Calculated properties

- monoclinic B2NAs (C2/m, #12): GFN1-xTB (tight binding) (remark: doubtful: the cells may differ in a second way, such as a distortion that only some of them made, so their differences needn't come from the stated change) density of states within about 0.2 eV of the Fermi level 0.102 states/eV per atom
- Mn2FeNi3 (Pmmm), -2% uniaxial strain along [100]: GGA-PBEsol density of states within about 0.2 eV of the Fermi level 1.242 states/eV per atom, spin polarisation near the Fermi level 28.64 %, largest spin moment on one atom 2.304 μB
- tetragonal La2Rh2Li (P4/mbm, #127): r²SCAN density of states within about 0.2 eV of the Fermi level 0.688 states/eV per atom
- SnSTe, two-dimensional crystal: r²SCAN density of states within about 0.2 eV of the Fermi level 0.175 states/eV per atom
- trigonal MoZr2C2N (P3m1, #156): GGA-PBEsol density of states within about 0.2 eV of the Fermi level 0.367 states/eV per atom, Drude plasma energy (mean over directions) 3.419 eV, Drude plasma energy (in the basal plane) 3.621 eV, Drude plasma energy (along c) 2.974 eV, resistivity times mean free path, ρλ (mean over directions) 16.64 10⁻¹⁶ Ω m², resistivity times mean free path, ρλ (in the basal plane) 14.32 10⁻¹⁶ Ω m²
- MnFeNi6 (P4/mmm), on the lattice of MnFePd6: GGA-PBEsol density of states within about 0.2 eV of the Fermi level 0.915 states/eV per atom, spin polarisation near the Fermi level -54.68 %, largest spin moment on one atom 3.772 μB
- cubic Cu2IrGa (Fm-3m, #225): GGA-PBEsol density of states within about 0.2 eV of the Fermi level 0.447 states/eV per atom, mean Fermi velocity 6.798 10⁵ m/s
- NaTl-type LiIn: r²SCAN (remark: doubtful) density of states within about 0.2 eV of the Fermi level 0.129 states/eV per atom
- B2 TiPd (Pm-3m): r²SCAN density of states within about 0.2 eV of the Fermi level 1.487 states/eV per atom, mean Fermi velocity 3.623 10⁵ m/s
- orthorhombic Ti2SiGe (Pmmm, #47): PBEsol+SOC density of states within about 0.2 eV of the Fermi level 0.615 states/eV per atom, mean Fermi velocity 3.561 10⁵ m/s
- rhombohedral Hf4WC5 (R-3m, #166): PBEsol+SOC density of states within about 0.2 eV of the Fermi level 0.210 states/eV per atom
- Ta2NbN3 (P-6), +2% biaxial strain in the (10-10) plane, other dimensions held: GGA-PBE (remark: doubtful: the average over energy may be far from the value at the Fermi level itself, and can even change the other way) density of states within about 0.2 eV of the Fermi level 0.118 states/eV per atom
- InVP2Br2 (P-6m2), -3% uniaxial strain along [1-100]: LDA density of states within about 0.2 eV of the Fermi level 0.533 states/eV per atom, energy relative to the unstrained cell 3.510 meV/atom, uniaxial stress, positive in tension -1.669 GPa
- trigonal Ge2SbGaTe5 (P3m1, #156), (0001) in-plane biaxial strain of -1.5%: GGA-PBE (remark: doubtful) density of states within about 0.2 eV of the Fermi level 0.326 states/eV per atom
- trigonal Au3CdSn (P3m1, #156): GGA-PBE density of states within about 0.2 eV of the Fermi level 0.288 states/eV per atom
- NiSi2 (Fm-3m), +1.5% uniaxial strain along [001]: LDA density of states within about 0.2 eV of the Fermi level 0.291 states/eV per atom, mean Fermi velocity 6.580 10⁵ m/s, energy relative to the unstrained cell 0.651 meV/atom, uniaxial stress, positive in tension 1.349 GPa
- hexagonal NbSbI (P-6m2, #187): rSCAN density of states within about 0.2 eV of the Fermi level 0.607 states/eV per atom
- TiTaGe2 (Pmm2), +2% biaxial strain in the (100) plane, other dimensions held: SCAN density of states within about 0.2 eV of the Fermi level 0.426 states/eV per atom, mean Fermi velocity 6.140 10⁵ m/s
- tetragonal RuRhAl2 (P4/mmm, #123): LDA density of states within about 0.2 eV of the Fermi level 0.393 states/eV per atom, mean Fermi velocity 5.933 10⁵ m/s
- Al3Fe (Pm-3m), -3.6% biaxial strain in the (110) plane, other dimensions held: rev-vdW-DF2 (remark: doubtful) density of states within about 0.2 eV of the Fermi level 0.663 states/eV per atom, mean Fermi velocity 3.918 10⁵ m/s, energy relative to the unstrained cell 38.20 meV/atom, mean in-plane stress, positive in tension -13.60 GPa
- cubic Au (Fm-3m, #225): rev-vdW-DF2 density of states within about 0.2 eV of the Fermi level 0.288 states/eV per atom, mean Fermi velocity 13.30 10⁵ m/s, shear modulus (Hill average) 20.98 GPa, Young's modulus (Hill average) 60.27 GPa, elastic constant C11 172.7 GPa, elastic constant C12 149.7 GPa; vs experimental value: shear modulus 27 GPa (approximate value), Young's modulus 79 GPa (fcc), C11 192.9 GPa (single crystal), C12 157 GPa (fcc)
- hexagonal Be3Ga (P-6m2, #187): LDA+SOC density of states within about 0.2 eV of the Fermi level 0.201 states/eV per atom
- InAsS4, sheet, +4% biaxial strain in its plane: revPBE (remark: doubtful: the average over energy may be far from the value at the Fermi level itself, and can even change the other way) density of states within about 0.2 eV of the Fermi level 0.475 states/eV per atom
- orthorhombic NbWMo3 (Fmm2, #42), (001)-plane biaxial strain: +2%, cell clamped out of plane: r²SCAN density of states within about 0.2 eV of the Fermi level 0.479 states/eV per atom
- cubic CuCoNi2 (F-43m, #216): AM05 density of states within about 0.2 eV of the Fermi level 1.121 states/eV per atom, mean Fermi velocity 1.803 10⁵ m/s, spin polarisation near the Fermi level -68.81 %, largest spin moment on one atom 1.636 μB
- cubic CaTiFe4 (F-43m, #216): GGA-PBE (remark: doubtful) density of states within about 0.2 eV of the Fermi level 0.721 states/eV per atom, spin polarisation near the Fermi level 20.28 %, largest spin moment on one atom 1.770 μB
- L12 PtFe3: GGA-PBE density of states within about 0.2 eV of the Fermi level 1.110 states/eV per atom, spin polarisation near the Fermi level -63.70 %, largest spin moment on one atom 2.727 μB; vs experimental value: ordered moment 2.7 μB (for Fe)
- orthorhombic NiCu3 (Cmmm, #65): r²SCAN density of states within about 0.2 eV of the Fermi level 0.470 states/eV per atom, mean Fermi velocity 5.263 10⁵ m/s
- WHfO4 (Cmmm): r²SCAN density of states within about 0.2 eV of the Fermi level 0.757 states/eV per atom
- monoclinic Sb2AsPF (C2/m, #12), (001) in-plane biaxial strain of +1%: PBE+D3(BJ) density of states within about 0.2 eV of the Fermi level 0.167 states/eV per atom, energy relative to the unstrained cell 1.068 meV/atom, mean in-plane stress, positive in tension 0.822 GPa
- Al (Fm-3m): PW91+SOC density of states within about 0.2 eV of the Fermi level 0.392 states/eV per atom, mean Fermi velocity 14.96 10⁵ m/s, Drude plasma energy (mean over directions) 12.45 eV, resistivity times mean free path, ρλ (mean over directions) 5.046 10⁻¹⁶ Ω m²; vs experimental value: plasma energy 14.76 eV (Drude fit to measurements, epsilon infinity taken as 1), product of resistivity and mean free path 7.6 10⁻¹⁶ Ω m² (single crystal, by Fuchs' model, residual resistivity against thickness)
- LiFeP (P4/nmm), +1.5% uniaxial strain along [001]: LDA (VWN) density of states within about 0.2 eV of the Fermi level 0.509 states/eV per atom